crystal, space group, system, expt., theory, volume [Å³ per atom]
WNF, Pbam, -, -, r²SCAN, 13.2
NiMo2O7, P-1, -, -, r²SCAN+U+rVV10, 14.4
KSr5Ti4TaVN12, P4mm, -, -, r²SCAN, 14.7
SnGeO4, P2/c, -, -, r²SCAN+rVV10, 10.4
strontium chromium titanium oxide Sr2CrTiO6, Fm-3m, -, -, r²SCAN+U, 11.6
BiGeS4, P-1, -, -, r²SCAN, 29.8
aluminum titanium oxide Al2TiO5, C2/c, -, -, r²SCAN, 9.1
intermetallic Co5Ga8, Pm-3m, -, -, r²SCAN, 13.8
hafnium oxide HfO2, P2_1/m, -, HfO2 (P21/c): volume 11.53 Å³/atom (diffraction), r²SCAN, 11.6
TiRuTeO7, P6_3mc, -, -, r²SCAN+rVV10, 13.2
calcium zirconium arsenide Ca3Zr4As3, P4/nbm, -, -, r²SCAN, 24.4
Zr2SbO6, Cc, spin-paired calculation, -, r²SCAN, 12.3